CoPt₃Mn₄ (C2/m) / HSE (remark: not the ground state; doubtful: it includes the strain energy of another functional's geometry) / formation energy -0.40 eV/atom
BaAuLiGe2 (I-4m2) / SevenNet-0 (machine-learned potential) / volume 22.8 Å^3/atom
DyPtPb (F-43m) / MACE-MPA-0 (machine-learned potential) (remark: not the ground state) / volume 25.8 Å^3/atom
MnNi₃ (I4/mmm) / SevenNet-l3i5 (machine-learned potential) / volume 11.2 Å^3/atom [measured: MnNi3 (Pm-3m): volume 11.60 Å³/atom (diffraction)]
CrNbZn4 (F-43m) / r²SCAN / density of states within about 0.2 eV of the Fermi energy 0.317 states/eV per atom / spin polarization near the Fermi level -93.96 % / max. atomic spin moment m_s 3.206 μB
MgCuSTe (P4/mmm), P = 3 GPa / HSE / computed band gap E_g 0.00 eV
In3Se (Imm2), on the lattice of In3Te / DFT-LDA / density of states within about 0.2 eV of the Fermi energy 0.324 states/eV per atom / average band velocity magnitude at E_F 8.790 10⁵ m/s
Hf2VS4Se2 (P3m1) / rev-vdW-DF2 / density of states within about 0.2 eV of the Fermi energy 0.245 states/eV per atom / spin polarization near the Fermi level -13.91 % / max. atomic spin moment m_s 0.970 μB
ordered Sr₀.₅Ca₀.₅LaAgS₃ (Pm) / GGA-PBEsol / m_e* 0.48 m_0
zinc monoxide (P3m1), (0001) biaxial strain, ε = +3.6% / PET-OMAD-S (machine-learned potential) / volume 12.2 Å^3/atom [measured: unstrained ZnO (P63mc): volume 11.90 Å³/atom (293 K, diffraction)]
SrB₂S₄ (Cccm) / HSE / m_e* 0.62 m_0
CaBiF₆ (C2/m) / rev-vdW-DF2 / formation energy -2.78 eV/atom
C₆H₁₈Cr₂N₁₂ (R3̄) / PBEsol+DMFT / maximum dynamically screened moment of a d shell in the paramagnetic state 3.100 μB / largest instantaneous d-shell magnetic moment 3.255 μB
MnRhCoGe (F4̄3m) / r²SCAN / lowest ω_opt(Γ) (< 0 if imaginary) 200.9 cm⁻¹
ordered K₀.₅Na₂.₅As (Immm) / GGA-PBEsol / volume 30.4 Å^3/atom
CdI2-type nickel(IV) oxide, -0.8% axial strain in the [11̄00] direction / r2SCAN+D3(BJ) (remark: doubtful) / m_e* 0.84 m_0
VMnNi2 (I4/mmm) / GGA-PBEsol (remark: doubtful) / lowest ω_opt(Γ) (< 0 if imaginary) 206.9 cm⁻¹
SnReTe₄ (C2/m) / HSE / computed band gap E_g 0.00 eV
C22H25Br2NO2S2Sn (P-1) / rVV10 / density ρ 1.808 g cm⁻³ / mean distance to the closest neighbouring atom 1.223 angstrom / lattice parameter a 9.117 angstrom / b-axis lattice constant 9.172 angstrom / lattice parameter c 15.99 angstrom / average Sn-site bond length (4 nearest neighbors) 2.165 angstrom
Zr₂ZnAl (P4/mmm) / GGA-PBEsol (remark: without LO-TO splitting) / highest phonon wavenumber at q = 0 (without LO–TO splitting) 293 cm⁻¹
ordered CaSrSi₀.₅Ge₀.₅ (P4̄m2) / r²SCAN / volume 34.0 Å^3/atom
copper iron disulfide (P4̄m2), cell parameters taken from CuAlS₂ / GGA-PBEsol / magnetic moment 0.87 μ_B/atom
Li₂TlNbO₄ (I4̄2m) / SevenNet-l3i5 (machine-learned potential) / volume 15.0 Å^3/atom
Ti₂TaMo₅ (P4/mmm) / OFR2 / computed band gap E_g 0.00 eV
AgYS2 (Amm2) / HSEsol / computed band gap E_g 2.46 eV
InGa₅P₂Sb₄ (P3m1), ε_biax = +1.5% in the (0001) plane, all other strains zero / PET-MAD-S 1.6+D3(BJ) (machine-learned potential) / elastic strain energy 4.784 meV per atom / ⟨σ_∥⟩ (tension positive) 1.868 GPa
TaNiGe (P6̄2m) / TPSS (remark: doubtful: it includes the strain energy of another functional's geometry) / ΔE (vs. Pnma phase) 80.57 meV per atom
Hf₂Ni₄ZnAl (P3̄m1) / r²SCAN / bulk modulus 168 GPa
Mg2Ir3Ga (R-3m) / DFT-LDA / volume 15.8 Å^3/atom
I₂Br (C2), -0.5% axial strain in the [100] direction / HSE06+D3 (remark: doubtful: it relaxed to a cell whose proportions differ from the given one's by over 8%) / computed smallest valence-to-conduction band gap at the same k-point 2.552 eV / harmonic mean of the directional hole effective masses 1.510 m_0 / elastic strain energy 0.068 meV per atom / uniaxial stress (tension positive) -0.025 GPa
C6H4S4 (P21/c), at 6 GPa / PBEsol+D3(BJ) / m_e* 0.93 m_0
Sr₃ZrTi₂O₉ (Cmmm), P = 6 GPa / vdW-DF3-opt1 / volume 12.2 Å^3/atom